## ordered InTe0.25Se0.5S0.25 in Pm, No. 6, atomically thin sheet, 2 layers
PBE0@PBE results
remark: doubtful
conduction band minimum below the vacuum level: 4.12 eV

## WMoSTe3 in P3m1, neutral Te vacancy (site 3 of 3), 24-atom cell
rVV10 results
average outward displacement of the defect's nearest neighbors: 0.025 Å
maximum host-atom displacement: 0.113 Å

## ordered In0.125Ga0.875As in P1, No. 1
GGA-PBEsol results
a: 4.027 Å
unit-cell parameter b: 7.766 Å
lattice parameter c: 12.54 Å

## YCuAs2(100) in P4/nmm, No. 129, 7.7 Å film
LDA results
work function: 4.27 eV

## ordered Sn0.25Ge0.75 in P3m1, No. 156
GFN1-xTB (tight binding) results
cell volume per atom: 26.2 A^3/atom

## KBiO3 in R-3c, No. 167
PBEsol+D3 results
cell volume per atom: 15.1 A^3/atom

## BaSnF4, neutral missing Ba atom (VBa) in a sheet, 24-atom cell, from the pure elements
MACE-MPA-0 (machine-learned potential) results
E_f: 9.01 eV

## CuInO2(11-20) in R3m, No. 160, 6.9 Å film
r²SCAN results
remark: doubtful: it includes the strain energy of another functional's geometry
surface energy σ: 0.81 J/m2

## GaS in R3m, No. 160, atomically thin sheet, 1 layer
HSE06@PBE results
theoretical min. direct gap: 3.695 eV
experiment: bulk GaS (P63/mmc): smallest direct gap 2.92 eV (modulated reflectance at room temperature)

## rock salt SnS
PET-OMat-S (machine-learned potential) results
highest zone-center phonon frequency of the computed cell: 108.5 cm⁻¹

## Co3Ga(0001) in P6_3/mmc, No. 194, 6.1 Å film
WC results
theoretical bandgap: 0.00 eV

## NdB6 in Pm-3m, No. 221
r²SCAN results
theoretical bandgap: 0.00 eV

## Ga5AlSb3P3 in Cm
r²SCAN results
effective mass of electrons: 0.10 m_0

## ordered Mg0.75Zn0.25Sn0.5Si0.5N2 in C2, No. 5
GGA-PBE results
cell volume per atom: 12.4 A^3/atom

## ordered Ge0.375Si0.625 in R3m, No. 160
revPBE results
theoretical widest band gap in the vicinity of the Fermi level: 0.665 eV
theoretical E_LUMO − E_HOMO: 0.665 eV

## Rh2CdPb3 in Fmm2, No. 42
MACE-MPA-0 (machine-learned potential) results
remark: without LO-TO splitting
maximum zone-center phonon frequency (no LO-TO splitting): 137 cm⁻¹

## beta-tin-type InSb in I-4m2, No. 119
SevenNet-0 (machine-learned potential) results
E_form: 0.01 eV per atom
experiment: InSb (zincblende, F-43m): formation enthalpy -30.5 kJ/mol (300 K)

## HfNi2Si2 in I4/mmm
GGA-PBE results
DOS within ~0.2 eV of E_F: 0.517 states/eV per atom

## HfTiO4 in P21
GGA-PBEsol results
cell volume per atom: 10.4 A^3/atom

## ZrSnS4 in P2/m, No. 10, atomically thin sheet, 1 layer
rVV10 results
valence band maximum below the vacuum level: 6.72 eV

## WGeSi in I4mm, No. 107, neutral Ge-on-W antisite defect (GeW), 27-atom cell
AM05 results
DOS within ~0.4 eV of E_F: 0.246 states/eV per atom

## CuPt-type GaAs0.5Sb0.5, neutral As-on-Sb antisite defect (AsSb), 28-atom cell
GGA-PBE results
average outward displacement of the defect's nearest neighbors: -0.134 Å
maximum host-atom displacement: 0.138 Å

## PtPdGe2(010) in P2_1/m, No. 11, 3.6 Å film
LDA results
work function: 5.10 eV

## InTe, Cd substitutional on In (CdIn) in a sheet, 1 in 18
GGA-PBE results
remark: doubtful: a missing or small moment may come from starting with too little spin, or none
total spin moment m_s of the cell: 0.000 μB
largest atomic spin magnetic moment: 0.000 μB

## Mn(110) in Fm-3m, No. 225, 12.4 Å film
GGA-PBE results
remark: doubtful
work function: 4.36 eV
experiment: Mn (I-43m): work function 3.95 eV (approximate, photoelectric threshold)

## Li2HfO3(010) in C2/c, No. 15, 13.4 Å film
HSE06@PBE results
valence band maximum below the vacuum level: 6.65 eV

## In5GaTe2Se4, sheet
GGA-PBE results
conduction band minimum below the vacuum level: 4.21 eV

## SrC2-I, neutral missing C atom (VC), 48-atom cell, C-rich
PET-OMat-S+D3(BJ) (machine-learned potential) results
E_f: 3.15 eV

## Mg3ZnTeSe3 in Imma
PET-OMAD-S (machine-learned potential) results
Hill shear modulus: 34.30 GPa
Young's modulus (Voigt–Reuss–Hill average): 86.10 GPa
highest zone-center phonon frequency of the computed cell: 299.4 cm⁻¹
ν_H: 0.255
polycrystalline longitudinal sound velocity: 4.611 km s⁻¹
transverse sound velocity v_t of the polycrystalline aggregate: 2.644 km s⁻¹

## TiTaO4(100) in I-4m2, No. 119, 7.9 Å film
GGA-PBE results
DOS within ~0.2 eV of E_F: 0.423 states/eV per atom
electron spin polarization in an energy window around E_F: 39.97 %
largest atomic spin magnetic moment: 0.512 μB

## ordered LiTa0.5Nb0.5O3 in R3, No. 146
GGA-PBE results
mean high-frequency relative permittivity: 5.219
direction-averaged n(0): 2.284
optical anisotropy Δn (n_e − n_o): -0.015

## vacancy-ordered double perovskite Rb2TiCl6(111) in Fm-3m, No. 225, 5.9 Å film
GGA-PBE results
conduction band minimum below the vacuum level: 4.47 eV